Simulation summary

| Crystal | Space group | Case | measured | Theory | Result |
|---|---|---|---|---|---|
| Sb2STe2 | - | sheet, +1.5% biaxial strain in its plane | - | PBE+D3 | E_strained − E_unstrained 3.592 meV/atom; average in-plane stress σ_2D (+ tensile, − compressive) 1.232 N/m |
| NaCl-type SmO | - | pressurized to 3 GPa | - | GGA-PBEsol | N(E) within ~0.2 eV of E_F 3.612 states/eV per atom; average v_F 0.591 10⁵ m/s; spin polarisation near the Fermi level 95.73 %; maximum spin magnetic moment on a single atom 5.609 Bohr magnetons |
| aluminum oxide (Al2O3) | R-3 | +2% axial strain along [0001] at fixed cross-section | unstrained Al2O3 (sapphire, R-3c): band gap 9.0 eV | HSE | theoretical E_g^dir 7.570 eV |
| InAlO3 | C2/m | - | - | HSE06@PBE | theoretical band-gap energy 3.81 eV |
| cobalt nickel oxide (CoNi3O4) | Cmmm | - | - | AM05 | theoretical band-gap energy 0.00 eV |
| cobalt niobium selenide (CoNbSe4) | P-6m2 | biaxially strained by -0.5% in the (0001) plane | - | vdW-DF-C09 | mean atomic volume 19.4 Å³/atom |
| Nb2CGa MAX phase | - | - | - | MACE-MPA-0 (machine-learned potential) | lowest Γ-point phonon frequency excluding acoustic modes (imaginary reported as negative) 79.13 cm⁻¹ |
| Mn-Co-Pd-Ni compound MnCoPd3Ni3 | P-4m2 | under biaxial strain of +3% in the (100) plane, other dimensions fixed | - | GGA-PBEsol | N(E) within ~0.2 eV of E_F 1.166 states/eV per atom; spin polarisation near the Fermi level -66.61 %; maximum spin magnetic moment on a single atom 3.613 Bohr magnetons; average in-plane normal stress (+ tensile, − compressive) 10.73 GPa |
| stannite Cu2HgGeS4 | - | biaxially strained by -1% in the (001) plane | unstrained Cu2HgGeS4 (I-42m): volume 19.84 Å³/atom (diffraction) | SevenNet-0 (machine-learned potential) | mean atomic volume 20.4 Å³/atom |
| tantalum niobium nitride (Ta2NbN3) | P-62m | - | - | MACE-MPA-0 (machine-learned potential) | mean atomic volume 11.2 Å³/atom |
| Nb2Te3Se | - | two-dimensional (2D) nanosheet, cell parameters taken from Hf2Te3Se | - | GGA-PBE | average distance from each atom to its closest neighbor 2.724 angstrom; thickness t measured between outermost atomic centres 3.706 angstrom; average distance from the Nb site to its 6 nearest neighbors 2.803 angstrom |
| WVSe2Te2 | P-6m2 | - | - | rev-vdW-DF2 | mean atomic volume 22.7 Å³/atom |
| scandium gallium oxide (ScGa3O6) | Cm | - | - | GFN1-xTB (tight binding) | mean atomic volume 10.3 Å³/atom |
| GeGa2Te4 | I-4m2 | - | - | LAK | N(E) within ~0.2 eV of E_F 0.480 states/eV per atom |
| hafnium tungsten nitride (HfWN2) | P-6m2 | - | - | GGA-PBE | formation energy per atom -0.98 eV/atom |
| Sn4GeS5Se5 | P3m1 | - | - | PET-OMat-S+D3(BJ) (machine-learned potential) | bulk modulus K 35 GPa |